CaZn<sub>2</sub>As<sub>2</sub> (space group P-3m1), elements: metals | r2SCAN+rVV10 | lowest energy change on exchanging the positions of two dissimilar atoms: 2.81 eV
Mg<sub>2</sub>In<sub>3</sub> (space group Cmmm) | r2SCAN+rVV10 | bulk modulus: 48 GPa
LiCuMgSiO<sub>4</sub> (space group Pc) | DFT-r2SCAN | self-trapping energy E<sub>ST</sub> of a hole: 0.71 eV | self-trapped hole level depth: 1.60 eV
CuInMo<sub>2</sub>O<sub>8</sub> (space group P-1) | DFT-r2SCAN | V/N: 16 Å³/atom; vs expt.: CuInMo2O8 (C2/c): volume = 11.46 Å³/atom (diffraction)
Bi<sub>2</sub>Ge<sub>2</sub>O<sub>7</sub> (space group C2/m) | DFT-r2SCAN | magnetic moment: 0.0 μB/atom
PtAg<sub>2</sub>F (space group R3m) | DFT-r2SCAN | V/N: 15 Å³/atom
PbBiScO6 (space group P42nm) | r2SCAN+rVV10 | magnetic moment: 0.0 μB/atom
Y<sub>3</sub>IrO<sub>6</sub> (space group R-3) | DFT-HSE06 | magnetic moment: 0.0 μB/atom
GdSb17As6S36 (space group P1) | DFT-HSE06 | calculated E<sub>gap</sub>: 2.1 eV
FeGaAlSe<sub>4</sub> (space group I-4), gap: HSE06, wavelength: 589, thickness: 500 | r2SCAN with independent particles and HSE06's gap, at 589 nm | real part of the refractive index at 589 nm (provided the direct gap exceeds the photon energy): 2.40 | birefringence at 589 nm (if below the direct band gap): 0.018
NdLuO<sub>3</sub> (space group Pnma) | DFT-HSE06 (remark: 4f levels left out) | calculated E<sub>g</sub>^dir: 6.16 eV
Rb<sub>6</sub>PtTe<sub>2</sub> (space group Immm), (101) slab, slab: large | the study of adsorption in HSE06 (starting from r2SCAN+rVV10's structures) | ΔE_H* (HSE06): -0.27 eV
Al<sub>2</sub>GeO<sub>5</sub> (space group Pnma) | DFT-HSE06 | calculated E<sub>g</sub>^dir: 5.79 eV | calculated electronic band gap E<sub>g</sub> with SOC included: 5.79 eV
Ba<sub>8</sub>Bi<sub>3</sub>AsSe<sub>2</sub> (space group P1), neutral missing Se atom (v<sub>Se</sub>) | DFT-r2SCAN | change in net spin moment caused by a single vacancy: 0.00 μB
TlLaSe<sub>2</sub> (space group P6<sub>3</sub>/mmc) | DFT-r2SCAN | formation energy per atom: -1.7 eV per atom
KLa<sub>2</sub>Te<sub>3</sub> (space group P-3m1) | DFT-r2SCAN | formation energy per atom: -1.8 eV per atom
MoIn31Sn15SbTe16 (space group P1) | r2SCAN+rVV10 | formation energy per atom: -0.2 eV per atom
LaNi<sub>4</sub>B (space group P6/mmm) | DFT-r2SCAN | magnetic moment: 0.0 μB/atom
RbLi₂Bi₂SbSe₃S₃(001) surface (space group C2/m, #12) | r2SCAN+rVV10 | semi-local DFT ionization potential (IP): 2.10 eV | semilocal EA: 0.67 eV
NiHf<sub>7</sub>O<sub>16</sub> (space group C2/c) | DFT-r2SCAN | magnetic moment: 0.0 μB/atom
Cd<sub>3</sub>Si<sub>2</sub>Se<sub>6</sub> (space group P-31c) | DFT-HSE06 | calculated E<sub>gap</sub>: 1.6 eV
V6MoTc2 (space group C2/m) | DFT-r2SCAN | calculated density: 8.12 g/cm³ | decomposition energy (negative if stable): -1 meV/atom | energy of cohesion: 5.43 eV per atom | density of states at the Fermi level: 0.59 per eV per atom
BaMgGa (space group P4/nmm) | DFT-r2SCAN | magnetic moment: 0.0 μB/atom
Li<sub>2</sub>O (lithia) (space group P4/nmm) | DFT-HSE06 | calculated E<sub>g</sub>^dir: 6.95 eV